Simulation summary

GFN1-xTB (tight binding) run on titanium dioxide-II, (010) in-plane biaxial strain of +1.5% (remark: doubtful) finished: electron band mass = 3.57 mₑ [measured: unstrained TiO2 (anatase, I41/amd): electron mass = 1 m_e (smallest effective mass, slightly oxygen-deficient)]
HSE06 run on KCr3O8 in C2/m finished: maximum atom-resolved spin moment = 2.727 Bohr magnetons
PET-OMat-S (machine-learned potential) run on Ni2RuGe in Fm-3m finished: elastic stiffness constant C11 = 136.9 GPa, elastic stiffness constant C12 = 231.9 GPa, elastic stiffness constant C44 = 35.92 GPa
PBEsol run on K2BiSbS4 in C2/m, keeping the Tl2BiSbS4 lattice finished: mean distance to the closest neighbouring atom = 2.857 Å, average distance from the K site to its 6 nearest neighbors = 3.121 Å
r²SCAN run on alpha-gallium oxide finished: average volume per atom = 9.7 Å³ per atom [measured: Ga2O3 (C2/m): volume = 10.44 Å³/atom (273 K, diffraction)]
r²SCAN run on purple plague (AuAl2) finished: average volume per atom = 18.1 Å³ per atom [measured: volume = 18.00 Å³/atom (diffraction)]
HSE06@PBE run on InTe in P63/mmc, at 2 GPa finished: theoretical smallest direct gap = 1.103 eV [measured: InTe (P63/mmc): band gap = 2.1 eV (film, 1 layer, scanning tunnelling spectroscopy)]
LDA+SOC run on WRu in P4/mmm finished: theoretical E_gap = 0.00 eV [measured: WRu (phase not stated): band gap = 0 eV (a metal, no gap)]
PBE run on ordered Sn0.25Ge0.75Te in C2/m (remark: doubtful: it includes the strain energy of another functional's geometry) finished: formation energy per atom = -0.12 eV/atom
r²SCAN run on YPt3B in Pm-3m, keeping the YRh3B lattice finished: theoretical E_gap = 0.00 eV
r²SCAN run on CdCl2-type nickel chloride finished: maximum atom-resolved spin moment = 1.598 Bohr magnetons [measured: ordered moment = 2.11 μB (CdCl2 type, for Ni)]
PBEsol run on HgGa2S4 in I-4, at 2 GPa finished: average volume per atom = 21.5 Å³ per atom [measured: HgGa2S4 (I-4) at ambient pressure: volume = 22.21 Å³/atom (diffraction)]
TPSS run on ThO2 (thorium dioxide) in Fm-3m finished: theoretical E_gap = 4.61 eV [measured: band gap = 5.4 eV (fluorite (cubic), single crystal, spectroscopic ellipsometry)]
HSE06@PBE run on CdSSe4 in Pmn21, -1.6% uniaxial strain along [100] finished: theoretical E_gap = 1.30 eV
PET-OMAD-S (machine-learned potential) run on CdZnS2 in P3m1, +3% uniaxial strain along [11-20] finished: average volume per atom = 22.1 Å³ per atom
r²SCAN run on Bi4AsO4I in C2/m, ε_[001] = -0.75%, uniaxial finished: maximum first-shell bond length around bismuth = 2.451 Å, average strain perpendicular to the loading direction = 0.162 %
optB88-vdW run on ordered W0.5Mo0.5Te2 in P-6m2, (0001) in-plane biaxial strain of -0.75% (remark: doubtful) finished: harmonic mean of the directional hole effective masses = 0.600 mₑ
PBEsol run on Rb2ThF6 in P-62m, keeping the K2ThF6 lattice finished: ε(0) = 7.3
PBE run on orthorhombic barium iodide in Pnma, +2.25% strain along [100], no Poisson relaxation finished: theoretical smallest direct gap = 3.510 eV
PBEsol run on MnFeGaAs in P21, (010) in-plane biaxial strain of +2.25% finished: maximum first-shell bond length around arsenic = 3.050 Å, out-of-plane strain normal to (010) = -1.694 %
PBEsol run on CoPtPdZn in Pmm2, under biaxial strain of +2% in the (100) plane, other dimensions fixed finished: magnetization M = 0.59 μ_B/atom
PBE run on IrAgCd4Al2 in R3m, under 10 GPa pressure finished: average DOS within approximately ±0.2 eV of the Fermi level = 0.365 states/eV per atom
PBEsol run on MnFeNiO4 in Imma, at 7.5 GPa finished: average volume per atom = 9.5 Å³ per atom
EAM (force field) run on Cu (copper), (110) in-plane biaxial strain of -3% finished: strain energy = 17.85 meV per atom, mean in-plane stress (negative in compression) = -8.151 GPa